First-principles data

With PET-OMAD-S (machine-learned potential), we obtain for Ga3BP3Sb in Pmm2, no. 25 (remark: without LO-TO splitting) a top zone-centre optical mode of 576 cm⁻¹. Calculations on AlGaInN3 in Cm, no. 8 (Cm order with 71% unlike pairs) with DFT (LDA) yield a computed VBM–CBM gap of 1.31 eV. With MACE-MPA-0 (machine-learned potential), we obtain for NbSnTiSe6 in Cm, no. 8 (remark: doubtful: it includes the strain energy of another functional's geometry) a formation energy per atom of -0.71 eV atom⁻¹. With DFT-PBE, we obtain for InBiO2Te in I4mm, no. 107 a V/N of 20.0 Å3/atom. Calculations on TlAlPAs in Pmm2 with DFT-PBEsol yield a density of 5.662 g/cc, a nearest-neighbor distance averaged over all atoms of 2.466 Å, a unit-cell parameter a of 4.100 Å, a cell parameter along the b axis of 4.135 Å, a lattice constant c of 5.835 Å and a Tl-site bond length averaged over the 4 nearest neighbours of 2.618 Å. Calculations on an atomically thin sheet of vanadium(IV) sulfide (VS2) (+1.5% uniaxial strain in its plane, at right angles to a shortest lattice vector) with RPBE yield a density of electronic states g(E) within roughly 0.2 eV on either side of the Fermi level of 0.283 states/eV per atom, a DOS spin polarization near EF of -10.87 % and a maximum local spin moment of 0.888 Bohr magnetons. Calculations on AlB2N2P in Cm, no. 8 with revPBE+D3(BJ) yield a formation energy per atom of -0.58 eV atom⁻¹. Calculations on Na2SnPbI6 in P4/mmm with PET-MAD-S 1.6 (machine-learned potential) yield a V/N of 48.7 Å3/atom. With LAK, we obtain for hafnium zirconate (HfZrO4) in C2/m, no. 12 an electron effective mass m* of 2.88 mₑ. Calculations on a sheet of FeTe with HSE03 (remark: doubtful: this k-mesh is coarse for a metal) yield an electron work function of 4.94 eV. With optB88-vdW, we obtain for RhIr in Pmmm, no. 47 a density of electronic states g(E) within roughly 0.2 eV on either side of the Fermi level of 1.143 states/eV per atom. With WC, we obtain for LaGa2 in P6/mmm a V/N of 23.2 Å3/atom. Experimentally, it has a volume of 23.71 Å³/atom (diffraction).